First-principles data

Q: What does rSCAN give for WB2 (space group R-3m) (remark: doubtful: it includes the strain energy of another functional's geometry)?
A: The formation enthalpy is -0.3 eV per atom.

Task: estimate the DFT (r2SCAN) result for ordered Hg0.5Zn0.5S (space group Cm).
Answer: formation enthalpy -0.6 eV per atom

Task: estimate the MS1 result for Zr2Mn2GaGeC2 (space group P-6m2) (1 + 1 superlattice) (remark: doubtful: it includes the strain energy of another functional's geometry).
Answer: formation enthalpy -0.4 eV per atom

Q: What does hybrid DFT (HSE06) give for IrRh2Al3 (space group P4/mmm)?
A: The formation enthalpy is -1.3 eV per atom.

Q: What does PBEsol+D3(BJ) give for HgSnSe (space group Cmme) (remark: doubtful: it includes the strain energy of another functional's geometry)?
A: The formation enthalpy is -0.2 eV per atom.

Task: estimate the PET-OMat-S (machine-learned potential) result for SrMg2SnGe (space group I4mm) (1 + 1 superlattice).
Answer: formation enthalpy -0.4 eV per atom

Task: estimate the DFT-PBEsol result for Hf2OsIn3 (space group P63/mmc).
Answer: formation enthalpy 0.0 eV per atom

Task: estimate the DFT (r2SCAN) result for Cu3Ni3Li2 (space group R-3m) (2 + 2 superlattice).
Answer: formation enthalpy 0.0 eV per atom

Q: What does DFT (r2SCAN) give for GeSe2 (space group I-42d)?
A: The formation enthalpy is -0.3 eV per atom.
Measurements on GeSe2 (phase not stated) find a formation enthalpy of -90 kJ/mol (298 K).

Q: What does MACE-MPA-0 (machine-learned potential) give for FeNi4 (space group I4/m)?
A: The formation enthalpy is -0.1 eV per atom.

Task: estimate the DFT (r2SCAN) result for Ce2Co2SiGeH2 (space group P4mm) ((1+1) SL).
Answer: formation enthalpy -0.7 eV per atom

Q: What does DFT-PBEsol give for AgAlS2 (space group P3m1)?
A: The formation enthalpy is -0.7 eV per atom.

Task: estimate the hybrid DFT (HSE06) result for Y2Ag2SiGe (space group P-3m1) (2 + 2 superlattice).
Answer: formation enthalpy -0.6 eV per atom

Task: estimate the SevenNet-l3i5+D3(BJ) (machine-learned potential) result for fergusonite LuTaO4 (space group C2/c).
Answer: formation enthalpy -3.3 eV per atom

Task: estimate the DFT (r2SCAN) result for Mo6RhGa (space group Pm-3).
Answer: formation enthalpy -0.1 eV per atom

Q: What does r2SCAN+rVV10 give for HfZrNi2Ge4 (space group P4mm)?
A: The formation enthalpy is -0.6 eV per atom.

Q: What does DFT (r2SCAN) give for Na2TiAlTe4 (space group P-3m1) ((1+1) SL)?
A: The formation enthalpy is -0.9 eV per atom.

Q: What does DFT (r2SCAN) give for Ba3SrCa4Si4 (space group Pm)?
A: The formation enthalpy is -0.5 eV per atom.

Task: estimate the DFT-PBEsol result for W3Pb (space group Pm-3n).
Answer: formation enthalpy 0.7 eV per atom

Q: What does PET-MAD-S 1.6 (machine-learned potential) give for InGaBiAs (space group P-4m2) (2 + 2 superlattice)?
A: The formation enthalpy is -0.2 eV per atom.

Task: estimate the PET-MAD-S 1.6 (machine-learned potential) result for Mg2TaPd3 (space group P4/mmm).
Answer: formation enthalpy -0.5 eV per atom

Q: What does DFT (r2SCAN) give for PdNi3 (space group P63/mmc)?
A: The formation enthalpy is 0.1 eV per atom.

Q: What does MACE-MPA-0 (machine-learned potential) give for Pb2Sb2O4ICl (space group Amm2)?
A: The formation enthalpy is -1.4 eV per atom.

Task: estimate the hybrid DFT (HSE06) result for BaC2 (space group C2/m).
Answer: formation enthalpy 0.0 eV per atom
Measurements on BaC2 (I4/mmm) find a formation enthalpy of -74.9 kJ/mol (298.15 K).

Task: estimate the DFT-PBEsol result for Pd3Cu2 (space group R-3m).
Answer: formation enthalpy 0.0 eV per atom

Task: estimate the r2SCAN+rVV10 result for L12 Pt3Ga (remark: doubtful: it includes the strain energy of another functional's geometry).
Answer: formation enthalpy -0.5 eV per atom
Experiment gives it a formation enthalpy of -165 kJ/mol, or -0.428 eV/atom (powder, direct synthesis calorimetry at 1373 K).

Q: What does hybrid DFT (HSE06) give for D022 TaAl3?
A: The formation enthalpy is -0.4 eV per atom.
When it is measured, the formation enthalpy is -26.1 kcal/mol, or -0.283 eV/atom (298 K).

Task: estimate the DFT-PBEsol result for CsKNbVN4 (space group F-43m) ((1+1) SL).
Answer: formation enthalpy -0.8 eV per atom

Q: What does DFT (r2SCAN) give for ordered RhAl0.5Ga0.5 (space group Fm-3m) ((1+1) SL)?
A: The formation enthalpy is -0.9 eV per atom.

Q: What does r2SCAN+rVV10 give for Pd2AuZn (space group P4/mmm) (remark: doubtful: it includes the strain energy of another functional's geometry)?
A: The formation enthalpy is -0.3 eV per atom.

Task: estimate the hybrid DFT (HSE06) result for ScRuGa (space group Imma).
Answer: formation enthalpy -0.7 eV per atom

Task: estimate the RPA@r2SCAN result for Pt2AgIn (space group P4/mmm).
Answer: formation enthalpy -0.3 eV per atom